C3H5ClN2O (P21/c): calculated and measured properties

Volume
- calculated, rVV10: 10.3 Å³/atom
- calculated, HSE06+D3: 10.55 Å³/atom
- calculated, r2SCAN+D3(BJ): 10.24 Å³/atom
- calculated, r2SCAN+rVV10: 10.1 Å³/atom
- experiment: 10.48 Å³/atom (173 K, diffraction)